DFT results

We ran DFT (LDA) on AsBiLa₃Sb in C2/c (at 0.5 GPa) and found that its volume is 31.5 Å^3/atom.

We ran DFT-r2SCAN on Fe₂NiW in P4/mmm (at 5 GPa) (remark: doubtful: two programs disagree under PBEsol) and found that its N(E) within ~0.2 eV of E_F is 0.483 states/eV per atom.

We ran DFT-PBEsol on Ga₂HfMgO₆ in R3 (+2.4% uniaxial strain along [11-20]) (remark: without LO-TO splitting) and found that its highest optical phonon frequency at Γ is 663 1/cm.

When SbSI (antimony sulfide iodide) in C2/m is calculated with HSE06+D3(BJ), the volume is 28.0 Å^3/atom. Measurements on SbSI (Pnma) find a volume of 29.49 Å³/atom (diffraction).

When AgAuMgY in I4/mmm is calculated with PET-OMAD-S (machine-learned potential), the arithmetic mean of the Voigt and Reuss shear moduli is 28.38 GPa, the aggregate Young's modulus Y (VRH) is 75.52 GPa, the highest zone-center phonon frequency of the computed cell is 231.1 1/cm, the mixing enthalpy with respect to P4/mmm MgYAu₂ and P4/mmm MgYAg₂ is -10.24 meV atom⁻¹, the Voigt-Reuss-Hill Poisson ratio ν_VRH is 0.331 and the polycrystalline longitudinal sound velocity is 3.602 km s⁻¹.

We ran DFT-HSE06 on NbIn3 in Fmmm and found that its N(E) within ~0.4 eV of E_F is 0.145 states/eV per atom.

When Pd3Cu5 in Cmmm (+0.8% uniaxial strain along [001]) is calculated with DFT-r2SCAN, the volume is 12.9 Å^3/atom.

When Li₃N (trilithium nitride) in Pm-3m is calculated with PET-MAD-S 1.6+D3(BJ) (machine-learned potential), the average κ_L at 300 K is 23.65 W/mK and the isotropic average of the lattice thermal conductivity tensor at 300 K in the absence of isotopic disorder is 25.00 W/mK.

When NiAs-type CuSn is calculated with MS-B86bl, the N(E) within ~0.2 eV of E_F is 0.324 states/eV per atom and the average electron speed at the Fermi level is 11.71 10⁵ m/s.

When FeRuSiZr in F-43m is calculated with DFT-PBEsol (remark: doubtful: the gap is so narrow that the bands may be inverted), the m_h* (harmonic average over directions) is 0.211 m0.

When Ti6Ga2BC in Fm-3m is calculated with DFT-HSE06, the polycrystalline longitudinal sound velocity is 7.787 km s⁻¹, the transverse elastic wave velocity in the polycrystal is 4.724 km s⁻¹ and the elastic-constant Debye temperature T_D is 637.0 K.

We ran DFT-HSE06 on PdS₃Si in C2/m (-0.75% uniaxial strain along [010]) and found that its calculated electronic band gap is 2.29 eV.